First-principles data

Q: What does mBEEF give for Rh$_{\mathrm{Ir}}$ in MgIrP (P2$_{1}$/c, no. 14) (1 in every 8 substituted)?
A: The ΔE$_{sub}$ is -0.52 eV.

Task: estimate the PBEsol result for AuCuF$_{6}$ (P2$_{1}$/c, no. 14).
Answer: mean atomic volume 14.2 Å³ per atom

Task: estimate the r2SCAN result for Cu4GaGe (Imma).
Answer: lattice constant a 4.232 Å, cell length b 15.53 Å and unit cell dimension c 4.698 Å

Q: What does BEEF-vdW give for CrPd$_{9}$Ag$_{2}$ (P4/mmm, no. 123) (remark: not the ground state)?
A: The near-Fermi-level density of states (DOS, window half-width ≈ 0.4 eV) is 1.099 states/eV per atom, the spin polarization around the Fermi energy is 24.15 % and the maximum site-projected spin moment is 2.849 μ_B.

Q: What does DD-r²SCANH give for Pb$_{\mathrm{Al}}$ in barium aluminate (BaAl$_{2}$O$_{4}$) (P6$_{3}$22, no. 182) (x_Pb = 8.33%) (remark: doubtful)?
A: The theoretical largest gap near E$_{F}$ is 3.410 eV.
Measurements on BaAl2O4 (P63) find an optical gap of 6.5 eV (roughly, at 10 K, by ultraviolet excitation spectroscopy, on a powder).

Q: What does r2SCAN give for neutral V$_{\mathrm{Ti}}$ (site 2 of 3) in Ti$_{2}$Se$_{3}$ (R$\bar{3}$, no. 148) (30-site supercell)?
A: The near-Fermi-level density of states (DOS, window half-width ≈ 0.4 eV) is 0.529 states/eV per atom.

Task: estimate the PBEsol result for Sc2GaAlN4 (C2/m).
Answer: formation energy per atom -1.35 eV per atom

Task: estimate the PBEsol+D3 result for a two-dimensional (2D) nanosheet of SiSbSe$_{3}$ (R$\bar{3}$, no. 148) (number of layers: 1).
Answer: conduction band minimum below the vacuum level 4.11 eV

Q: What does r2SCAN give for ordered GaTe$_{0.25}$Se$_{0.5}$S$_{0.25}$ (P2/m, no. 10) (remark: doubtful: it includes the strain energy of another functional's geometry)?
A: The formation energy per atom is -0.62 eV per atom.

Task: estimate the mTASK result for MgPbSSe (P$\bar{6}$m2, no. 187).
Answer: theoretical largest gap near E$_{F}$ 1.667 eV and theoretical energy of the lowest unoccupied state relative to the highest occupied state 1.667 eV

Q: What does N12 give for the (11-20) surface of MgCdSTe (R3m) (6.5 Å film)?
A: The conduction band minimum below the vacuum level is 3.33 eV.

Q: What does PET-MAD-S 1.6 (machine-learned potential) give for neutral Al$_{\mathrm{Ge}}$ (site 5 of 5) in Zr$_{4}$AlGe$_{7}$ (C2, no. 5) (supercell size: 48 atoms, reference: pure elements)?
A: The defect formation enthalpy ΔH$_{f}$ is 0.16 eV.

Task: estimate the rVV10 result for a sheet of TiSnS3Se (Cm) (2 layers).
Answer: near-Fermi-level density of states (DOS, window half-width ≈ 0.2 eV) 0.231 states/eV per atom

Q: What does PBEsol give for neutral Ge$_{\mathrm{Ti}}$ (site 1 of 2) in Ti$_{3}$Pt$_{3}$Ge$_{2}$Si (Imm2, no. 44) (supercell size: 36 atoms, reference: pure elements)?
A: The defect formation enthalpy ΔH$_{f}$ is 2.17 eV.

Q: What does r²SCAN-L give for the (110) surface of BaSiF6 (Fm-3m) (9.0 Å film)?
A: The theoretical E$_{g}$ (direct) is 5.168 eV.

Task: estimate the PBEsol result for Y$_{3}$Co$_{2}$ (P$\bar{3}$m1, no. 164).
Answer: mean atomic volume 21.0 Å³ per atom
Measurements on Y3Co2 (Pnnm) find a volume of 22.86 Å³/atom (diffraction).